1. Ta6RhSb (P-4m2), 2 + 2 superlattice: DFT-PBEsol E_f -0.20 eV per atom
2. Al3Cu2 (P-3m1): DFT-HSE06 mean atomic volume 14.8 Å^3/atom
3. Sc2ZnS (Cmcm): DFT-PBEsol E_f -1.17 eV per atom
4. RhIrMoTa (Pmmm): DFT-r2SCAN mean atomic volume 15.1 Å^3/atom
5. rock salt InSb: MACE-MPA-0 (machine-learned potential) v_L (polycrystal) 3.194 km/s, transverse acoustic velocity v_T in polycrystalline form 1.623 km/s, Debye temperature from elastic constants 177.1 K [measured: InSb (F-43m): longitudinal speed of sound = 3.8 km/s, transverse speed of sound = 1.91 km/s (293 K), Debye temperature = 206 K (calorimetric, limit T to 0 K)]
6. AgFeY2 (P4/mmm): DFT (LDA) total magnetic moment per atom 0.00 Bohr magnetons per atom
7. Cu2PtAg (P2/c), SL with (m, n) = (4, 4): DFT-r2SCAN E_f -0.01 eV per atom
8. In2SeSH2 (Pm), SL with (m, n) = (2, 2): MS0 (remark: doubtful: it includes the strain energy of another functional's geometry) E_f -0.37 eV per atom
9. Mg3Pt (Pm-3m): DFT-PBEsol bulk modulus B_0 80 GPa
10. GaInK2S4 (C2), SL with (m, n) = (1, 1): DFT-r2SCAN hole conductivity effective mass (directional harmonic mean) 1.031 m0
11. EuHCl (P4/nmm): DFT-PBEsol mean atomic volume 17.3 Å^3/atom
12. Ni2VHfGe2 (Pmm2), SL with (m, n) = (1, 1): DFT-r2SCAN near-Fermi-level density of states (DOS, window half-width ≈ 0.4 eV) 0.715 states/eV per atom, spin polarization near the Fermi level 25.95 %, maximum local spin moment 1.905 μB
13. CuHf (P4/nmm): MVS near-Fermi-level density of states (DOS, window half-width ≈ 0.4 eV) 0.488 states/eV per atom
14. TaYS4 (P2/m): r2SCAN+rVV10 theoretical electronic band gap 0.59 eV
15. SnS (P2_1/m): rev-vdW-DF2 theoretical electronic band gap 0.31 eV [measured: SnS (alpha-SnS, orthorhombic Pnma): band gap = 1.05 eV]
16. Cd2BeSSe2 (Imm2): DFT-HSE06 mass per unit volume 5.018 g/cm3, avg. NN distance r_NN 2.422 Å, a-axis length 3.938 Å, unit cell dimension b 3.998 Å, cell parameter along the c axis 17.82 Å, mean Cd–neighbor distance (4 nearest neighbors) 2.601 Å